Within r2SCAN, BaHfSnTe5 [Pc, no. 7] is found to have a net magnetic moment μ of 0.00 μB/atom.
TaRhCu [I4mm, no. 107] was studied in r2SCAN, where its net magnetic moment μ equals 0.00 μB/atom.
Measurements on SiS2 (I-42d) find a volume of 21.34 Å³/atom (diffraction). Measurements on SiS2 (Ibam) find a formation enthalpy of -250.6 kJ/mol (298 K). Within the learned potential PET-MAD, at its own relaxed structure and not DFT's, HP1-SiS2 [P21/c] is found to have a volume V after geometry optimisation with a machine-learned force field of 24.35 Å^3/atom, a ML-potential energy of formation for structures optimised with the same potential of -0.747 eV atom⁻¹ and a machine-learned force field energy above the hull of competing phases at MLFF-optimised geometries of 12 meV per atom.
Within r2SCAN, BaZn2AsP [P21/c] is found to have a net magnetic moment μ of 0.00 μB/atom.
Ba2As [R-3m] was studied in r2SCAN (remark: the magnetic order is undecided), where its net magnetic moment μ equals 0.29 μB/atom.
Sc<sub>2</sub>SiSe<sub>5</sub> [P-1, no. 2] was studied in r2SCAN+rVV10, where its density equals 3.80 g/cc, its energy above the convex hull of competing phases equals 111 meV per atom and its cohesive energy per atom equals 4.66 eV atom⁻¹.
Mg<sub>3</sub>Ru<sub>2</sub>In<sub>5</sub> [I4<sub>1</sub>32, no. 214] was studied in r2SCAN, where its V/N equals 23.6 Å^3/atom.
Within r2SCAN, NiAuB [Cmcm] is found to have a net magnetic moment μ of 0.00 μB/atom.
Within r2SCAN, TlYbZnCl<sub>7</sub> [P-1, no. 2] is found to have a calculated minimum direct band gap of 0.28 eV.
Within r2SCAN, In<sub>2</sub>IrO<sub>6</sub> [P312, no. 149] is found to have a net magnetic moment μ of 0.00 μB/atom.
Within r2SCAN, Sr2Fe3O6Te [I4/mmm] is found to have an E<sub>form</sub> of -2.05 eV atom⁻¹.
The (110) surface of NbMn2 [I4/mmm] was studied in r2SCAN+rVV10, where its electron work function equals 4.30 eV.
Within r2SCAN+U, Au<sub>2</sub>ZrTiO<sub>5</sub> [P1, no. 1] is found to have an E<sub>form</sub> of -2.35 eV atom⁻¹.
Fe2Pd6B [Fm-3m] (double counting: fixed, bands: r2scan, kelvin: 600) was studied in r2SCAN+DMFT at 600 K with a fixed double counting, paramagnetic, where its DMFT bandgap E<sub>g</sub> in the PM phase equals 0.0 eV, its largest long-lived local moment of the paramagnet along a single axis from dynamical mean-field theory equals 2.99 Bohr magnetons and its maximum DMFT instantaneous local moment √⟨m_z²⟩ equals 3.07 Bohr magnetons.
Rb<sub>2</sub>K<sub>4</sub>NaMg<sub>8</sub>Ga<sub>8</sub>NH<sub>2</sub>O<sub>2</sub>F<sub>48</sub> [P1, no. 1] was studied in r2SCAN, where its V/N equals 14.1 Å^3/atom.
Within r2SCAN+D4, a Nb<sub>2</sub>VS<sub>9</sub>(001) slab [P2<sub>1</sub>/m, no. 11] is found to have an ionisation energy of 5.03 eV.